First-principles data

* CaMnSi (space group P4/nmm): MACE-MPA-0 (machine-learned potential) (remark: doubtful: it relaxed to a cell whose proportions differ from the given one's by over 8%) volume 20.7 Å³/atom; vs expt.: volume = 20.81 Å³/atom (diffraction)
* Na2CrSiO5 (space group Pmmn, orthorhombic): PBE+U net magnetic moment μ 0.22 μ_B/atom